DFT (LDA) gives YAu4Al8 (I4/mmm) a mean density of states in a window of roughly ±0.4 eV centred on E_F of 0.353 states/eV per atom.

MACE-MPA-0 (machine-learned potential) gives tantalum molybdenum carbide (TaMo3C4) (Pm-3m) an E_form of 0.0 eV per atom.

DFT-PBE predicts that cobalt manganese tin oxide (CoMn2SnO6) (R3) has a magnetic moment of 0.9 μ_B/atom.

Experimentally, unstrained ZrGeO4 (I41/a) has a highest zone-centre phonon of 802 cm⁻¹ (powder, Raman spectroscopy). DFT-PBEsol gives zirconium germanate (Cmmm) (+3% axial strain along [100] at fixed cross-section) (remark: without LO-TO splitting) a highest phonon wavenumber at q = 0 (without LO–TO splitting) of 754 cm^-1.

DFT-PBEsol predicts that Sn3GeO8 (C2/m) (remark: doubtful: the gap is so narrow that the bands may be inverted) has an electron band mass of 0.14 m_e.

MS2 gives H4CoO2BrCl (Cm) a largest single-site spin moment (m_max) of 2.672 Bohr magnetons.

hybrid DFT (HSE06) predicts that SnGeSe2 (R-3m) (remark: doubtful: the step to a band edge, which was taken from another method's bands, may not hold here) has a calculated bandgap of 0.0 eV.

PBEsol+D3 predicts that thallium gallium disulfide (P-6m2) (remark: doubtful: the gap is so narrow that the bands may be inverted) has an electron band mass of 0.07 m_e.

DFT-PBE gives strontium cobalt silicide (Sr3Co4Si4) (I-43m) a magnetic moment of 0.0 μ_B/atom.

DFT-PBE predicts that 2H-YCuO2 (P63/mmc) (at 9 GPa) has a lowest zone-centre optic mode frequency (negative when imaginary) of 23.24 cm^-1 and an ε_∞ (isotropic average) of 5.014.

DFT (r2SCAN) gives Ge2ZnO3 (C2/m) an E_form of -1.3 eV per atom.

DFT (r2SCAN) gives SrCr2Si2O8 (P-3c1) a magnetic moment of 0.0 μ_B/atom.

GFN1-xTB (tight binding) predicts that silver carbide (AgC6) (P6/mmm) has a calculated bandgap of 0.0 eV.

PET-OMat-S (machine-learned potential) predicts that MnFePt2Ni4 intermetallic (Pmmm) has a modulus of rigidity (Hill average) of 94.95 GPa, a polycrystalline Young's modulus (Hill) of 236.8 GPa, a ν_H of 0.247, a polycrystalline longitudinal sound velocity of 4.812 km/s, a polycrystalline transverse sound velocity of 2.791 km/s and a Debye temperature Θ_D from the average sound velocity of 397.0 K.

In the lab, Si3N4 (P63/m) shows a volume of 10.39 Å³/atom (150 K, diffraction). DFT (r2SCAN) predicts that gamma-Si3N4 (Fd-3m) has an average volume per atom of 8 A^3/atom.

bond-order (force field) predicts that wurtzite zinc telluride (-3% axial strain along [0001] at fixed cross-section) has a strain energy of 8.141 meV/atom and a tension-positive uniaxial stress of -3.259 GPa.

DFT-PBE predicts that Sb2GaP2As (P3m1) has a mean density of states in a window of roughly ±0.2 eV centred on E_F of 0.200 states/eV per atom.

rev-vdW-DF2 gives Pt5S7Se3 (P3m1) (under uniaxial strain of -0.8% in the [1-100] direction) a strain energy of 0.529 meV/atom and a tension-positive uniaxial stress of -1.137 GPa.

DFT (r2SCAN) predicts that VHf2NbO8 (I-4) (on the lattice of AlHf2NbO8) has a magnetic moment of 0.2 μ_B/atom.

PBE+D3(BJ) gives W2MoS3Se3 (Cm) (+0.8% biaxial strain in the (001) plane) a longest center-to-vertex distance in the Se coordination polyhedron of 2.534 Å and a strain perpendicular to the (001) plane of -0.214 %.

As measured, unstrained SiO2 (C2/c) has a volume of 12.71 Å³/atom (diffraction). DFT (r2SCAN) gives coesite (silica) (C2/c) ((001) plane strained biaxially by +2.25%) an average volume per atom of 12 A^3/atom.

DFT-PBEsol predicts that Ti2GeSi3 (C222) has a mean density of states in a window of roughly ±0.4 eV centred on E_F of 0.364 states/eV per atom.

PET-OMat-S (machine-learned potential) predicts that CdGaGeH (P3m1) has an average volume per atom of 19 A^3/atom.

vdW-DF-cx predicts that MoSTe (R3m) ((0001) plane strained biaxially by +2.4%) (remark: without LO-TO splitting) has a highest phonon wavenumber at q = 0 (without LO–TO splitting) of 396 cm^-1.

DFT-PBEsol predicts that hafnium cobalt nickel silicide (Hf2CoNi3Si4) (C222) (-3% axial strain along [100] at fixed cross-section) has an average nearest-neighbor distance ⟨d_NN⟩ of 2.329 Å, a minimum distance from Co to its nearest neighbors of 2.214 Å and a longest center-to-vertex distance in the Co coordination polyhedron of 2.214 Å.

Experimentally, unstrained LaAlO3 (perovskite, R-3c) has a band gap of 5.6 eV. HSE06@PBE gives rhombohedral LaAlO3 (R-3c) (+2.4% uniaxial strain along [1-100], other dimensions held) a calculated bandgap of 5.6 eV.

DFT (r2SCAN) gives a free-standing 2D crystal of ruthenium chromium chloride (RuCrCl6) a largest single-site spin moment (m_max) of 2.879 Bohr magnetons.

DFT-PBEsol gives HfSi3O8 (C2/m) (+2.25% shear strain between [010] and [100]) a strain energy of 2.540 meV/atom and a shearing stress (τ) of 4.123 GPa.

DFT-PBEsol predicts that tin lanthanum niobium oxide (Sn2LaNbO6) (Fm-3m) has a density of 6.000 g/cm³, an average nearest-neighbor distance ⟨d_NN⟩ of 2.215 Å, a length of lattice vector a of 8.553 Å and a mean bond length between the Sn site and its 12 nearest neighbours of 3.029 Å.

PBE+D3(BJ) gives tin zirconium niobium sulfide (SnZrNb2S8) (P3m1) ((0001) plane strained biaxially by -0.8%) a strain perpendicular to the (0001) plane of 0.346 %.

DFT (LDA) predicts that cubic perovskite SnTiO3 has a modulus of rigidity (Hill average) of 98.24 GPa, a polycrystalline Young's modulus (Hill) of 254.1 GPa, a C11 of 348.7 GPa, a C12 of 133.2 GPa and a C44 of 92.37 GPa.

DFT (LDA) gives Mn3Ni3Sn2 intermetallic (Pm) (under uniaxial strain of +2.4% in the [100] direction) a mean density of states in a window of roughly ±0.2 eV centred on E_F of 0.783 states/eV per atom, a spin polarisation in the vicinity of the Fermi level of -2.43 % and a largest single-site spin moment (m_max) of 3.320 Bohr magnetons.